DFT results

Calculations on Ni2Pt [Pnma] with r²SCAN yield a ħω_p of 5.44 eV, an rms Fermi velocity ⟨v_F²⟩^(1/2) of 4.56 ×10⁵ m/s, a ρ0λ product of 9.26 ×10⁻¹⁶ Ω m², a ħω_p,min of 4.63 eV, a largest principal plasma frequency of 6.67 eV and a product of resistivity and electron mean free path along the most favourable axis of 6.10 ×10⁻¹⁶ Ω m².
Calculations on Ta3V3B4 [Amm2] with r²SCAN yield an unscreened free-carrier plasma energy ħω_p of 4.15 eV, a minimum Drude plasma frequency over polarization directions of 3.85 eV, a position of the lowest plasmon resonance of 23.21 eV, a solar absorptance at zero transmittance of 43 %, a luminous transmittance of a 10 nm thick film of 22 % and a width of the photon-energy range with hyperbolic dispersion of 0.00 eV.
With r²SCAN, we obtain for AgAl(SeO4)2 [P-3] a Vzz(Ag) of 2.95 ×10²¹ V/m², a η of the EFG at Ag of 0.00, a Vzz(Al) of -0.191 ×10²¹ V/m², a η of the EFG at Al of 0.00, an absolute value of eQV_zz/h at the aluminum nucleus of 0.676 MHz and a highest ν_NQR(Al) of 0.203 MHz.
Calculations on VPtGe [P2_1/m] with r²SCAN yield a shortest Pt–Ge distance of 2.50 Å and a shortest V–Ge distance of 2.63 Å.
With r²SCAN, we obtain for BaTiPt [P4/nmm] a ⟨ε2^inter⟩ (800–2500 nm) of 18.
With r²SCAN, we obtain for Tl2P2S6 [Immm] a stiffness coefficient c11 of 34.9 GPa, a stiffness coefficient c12 of 6.3 GPa, a stiffness coefficient c13 of 7.9 GPa, a stiffness coefficient c22 of 21.1 GPa, a stiffness coefficient c23 of 11.7 GPa and a stiffness coefficient c33 of 41.7 GPa.
With r2SCAN+U+rVV10 shifted to the HSE06 gap, we obtain for Cs2AgVCl6 [C2/m] a calculated onset–gap separation (E_onset − E_gap) of 0.06 eV, a photon energy hν at the 10 per micron onset of direct absorption of 4.38 eV, an absorption coefficient at 589 nm from direct transitions of 0.00 per μm and a theoretical maximum power conversion efficiency of a 0.5 μm thick solar cell from direct absorption of 7.0 %.
Calculations on KLiNp2Cl8 [P-1] with r2SCAN+rVV10 yield a magnitude of the Np spin magnetic moment with spin-orbit coupling of 3.53 μB and a total spin magnetization with SOC of 7.76 μB per formula unit.
With r²SCAN, we obtain for WPd6Pt2 [C2/m] a real dielectric function ε1(633 nm) of -13 and an ε2 at 633 nm of 38.
Calculations on PbSbO2I [Cmcm] with r²SCAN yield a calculated band gap Eg of 2.10 eV. Experimentally, PbSbO2I (alloy, I4/mmm) has a band gap of 2.48 eV (UV/Vis diffuse reflectance).
With r2SCAN+U, we obtain for LaMoO4 [I4_1/a] a valence band effective density of states Nv at 300 K of 3.5e+20 cm^-3, an E(VB) − E(VB−1) in the spin channel of the valence-band maximum of 0.01 eV and an energy separation between the spin-up and spin-down valence-band maxima of 2.55 eV.
With r²SCAN, we obtain for Hf2Nb2In [I4/mmm] a modulus of rigidity (G) of 51.4 GPa, a modulus of elasticity of 136 GPa, a Poisson's ratio (μ) of 0.32, a D_calc of 10.8 g cm⁻³, a bulk modulus (K) of 126 GPa and a Ranganathan–Ostoja-Starzewski anisotropy index of 0.33.
Calculations on Na5NiO2(CO3) [Pmm2] with r2SCAN+U yield a mean combined spin moment of each Ni atom and the polarization it induces of 1 μB.
With r²SCAN, we obtain for ScCuGa [P-62m] an average Bader charge of Sc of 1.55 e, an average Bader charge of Cu of -1.06 e and an average Bader charge of Ga of -0.48 e.
With r2SCAN+rVV10, we obtain for AgVP2Se6 [P1] a mean combined spin moment of each V atom and the polarization it induces of 2 μB.
With r²SCAN, we obtain for AcAg2Zn3 [P6/mmm] an imaginary dielectric function ε2 (interband only) at 0.5 eV of 67, an imaginary dielectric function ε2 (interband only) at 0.75 eV of 56, an imaginary dielectric function ε2 (interband only) at 1 eV of 34, an imaginary dielectric function ε2 (interband only) at 1.25 eV of 30, an imaginary dielectric function ε2 (interband only) at 1.5 eV of 20 and an imaginary dielectric function ε2 (interband only) at 2 eV of 18.